Calculated properties

crystal  space group  case  functional  remark  result  measured
monoclinic ordered Sn0.25Ge0.75  No. 8  B_Ge center (site 10 of 12), sublattice concentration 1/36  DFT-PBEsol  -  N(E) within ~0.4 eV of EF 0.112 states/eV per atom  -
HfFe5  F-43m  -  r2SCAN-L  -  N(E) within ~0.4 eV of EF 0.616 states/eV per atom; spin polarization ratio near the Fermi energy -20.31 %; highest spin magnetic moment among all atomic sites 2.933 Bohr magnetons  -
tetragonal AgCl4Cu2Li  No. 82  -  DFT-PBEsol  -  direction-averaged hole mass mh (harmonic mean) 1.730 m_0; median optical excitation energy 7.597 eV; ΔE_mix vs. I-42m LiAg3Cl4 and I-42m LiCu3Cl4 2.572 meV atom⁻¹  -
hexagonal CuLuSi  No. 194  -  DFT-HSE06  doubtful: it includes the strain energy of another functional's geometry  formation enthalpy -0.68 eV per atom  -
hexagonal AsSe3Ti3  No. 176  (10-10) surface, film thickness 8.5 Å  HSEsol  -  electron work function 4.56 eV  -
rhombohedral AgCl6Na2Sb  No. 146  Mg_Ag center, sublattice concentration 1/4  DFT-r2SCAN  -  cell spin magnetic moment 1 Bohr magnetons; highest spin magnetic moment among all atomic sites 0.149 Bohr magnetons  -
monoclinic Cu6S4SeTe3V2  No. 8  -  DFT-r2SCAN  -  density ρ 5.069 g/cm^3; mean nearest-neighbour distance 2.307 Å; lattice parameter a 13.48 Å; unit cell dimension b 8.129 Å; unit-cell edge length c 7.744 Å; conventional unit cell angle β 124.0 degrees  -
D022 Al3Ti  No. 139  Sb_Ti center, x_Sb = 20%  DFT-PBEsol  -  N(E) within ~0.4 eV of EF 0.413 states/eV per atom  -
tetragonal BMgPtRh2  No. 123  Rh_Mg⁰ center, 30 atoms per supercell, pure elements as reference  DFT-PBEsol  -  formation enthalpy 3.28 eV  -
HfPtAl  P31m  neutral Pt vacancy (next to 6 Al and 3 Hf), 27-atom cell, from the pure elements  PET-OMAD-S (machine-learned potential)  -  formation enthalpy 3.03 eV  -
MgYSc  P4/nmm  (100) surface, 6.7 Å film  DFT-PBEsol  -  N(E) within ~0.2 eV of EF 1.565 states/eV per atom  -
orthorhombic Ge2Hf  No. 63  -  DFT-PBEsol  -  cell volume per atom 17.4 Å³ per atom  volume 18.03 Å³/atom (diffraction)
Lu2Si2O7  C2/m  Ba substituting for Lu, 1 in 6  DD-r2SCANH  -  theoretical largest spacing between adjacent energy levels near the Fermi level 6.424 eV; theoretical energy gap between occupied and unoccupied states 1.268 eV; cell spin magnetic moment 1 Bohr magnetons; highest spin magnetic moment among all atomic sites 0.315 Bohr magnetons  undoped Lu2Si2O7 (C2/m): optical gap 7.15 eV (10 K, exciton peak in synchrotron VUV luminescence excitation)
D023 ZrAl3  I4/mmm  (100) surface, 4.0 Å film  DFT (LDA)  doubtful: it includes the strain energy of another functional's geometry  specific surface energy 1.93 J m-2  -
orthorhombic Hf4IrZn3  No. 47  Va_Hf⁰ center (next to 6 Hf, 2 Ir and 6 Zn), 32 atoms per supercell  DFT-r2SCAN  -  N(E) within ~0.4 eV of EF 0.474 states/eV per atom  -
orthorhombic ordered Ge0.5Si0.5O2  No. 65  Br_O center (next to 1 Ge and 2 Si), sublattice concentration 1/16  DFT (LDA)  doubtful: the moment doesn't fit the electron count, so bands are partly filled on this k-mesh  theoretical largest spacing between adjacent energy levels near the Fermi level 1.425 eV; theoretical energy gap between occupied and unoccupied states 0.000 eV  -
Pt4As7N  R3  -  PET-OMAD-S (machine-learned potential)  -  cell volume per atom 16.9 Å³ per atom  -
Sc4GeO8  C2/m  (100) surface, 10.1 Å film  DFT-PBEsol  -  electron affinity 4.50 eV  -
orthorhombic Mo3Ta3W2  No. 71  (100) surface, film thickness 4.8 Å  PET-OMat-S (machine-learned potential)  -  specific surface energy 3.33 J m-2  -
trigonal N2OTi6  No. 162  (10-10) surface, film thickness 8.9 Å  HISS  doubtful: it includes the strain energy of another functional's geometry  specific surface energy 2.98 J m-2  -
TiNi2  P63/mmc  (10-10) surface, 12.2 Å film  DFT-r2SCAN  -  electron work function 4.16 eV  -
triclinic In2Sb2Se3Te3  No. 1  -  HSE06+D3(BJ)  doubtful: it includes the strain energy of another functional's geometry  formation enthalpy -0.28 eV per atom  -
trigonal GaInSSe  No. 156  sheet, number of layers: 4  DFT (LDA)  -  electron band mass 0.16 m_0  -
TiS  P-6m2  I substituting for S, 1 in 27  DFT-PBEsol  -  ΔE_sub 3.64 eV  -
HoCuS2  Pnma  -  DFT-PBEsol  not the ground state  cell volume per atom 19.8 Å³ per atom  volume 20.76 Å³/atom (diffraction)
monoclinic CaF6Ti  No. 12  -  DFT-HSE06  -  cell volume per atom 17.6 Å³ per atom  CaF6Ti (R-3m): volume 16.99 Å³/atom (diffraction)
hexagonal AlC2PV4  No. 187  Si_C center, sublattice concentration 1/8  DFT-HSE06  -  N(E) within ~0.4 eV of EF 0.316 states/eV per atom  -
Rh3Cu7  C2/m  (110) surface, 10.5 Å film  DFT-PBEsol  -  N(E) within ~0.2 eV of EF 1.047 states/eV per atom  -
monoclinic C3Hf4N3Nb2  No. 10  Va_Hf⁰ center (site 1 of 2), 24 atoms per supercell  PBEsol+DMFT  -  maximum long-time d-shell magnetic moment in the paramagnetic phase 0.107 Bohr magnetons; largest unscreened (instantaneous) d-shell local moment 1.641 Bohr magnetons  -
tetragonal GePrTi  No. 129  (100) surface, film thickness 4.0 Å  PBEsol+SOC  doubtful  N(E) within ~0.2 eV of EF 3.222 states/eV per atom  -
tetragonal Al2TiV  No. 123  Sc_Ti center, sublattice concentration 1/9  DFT-HSE06  -  N(E) within ~0.4 eV of EF 0.424 states/eV per atom  -
hexagonal AuBaCu  No. 187  -  r2SCAN+SOC  doubtful  N(E) within ~0.4 eV of EF 0.395 states/eV per atom  -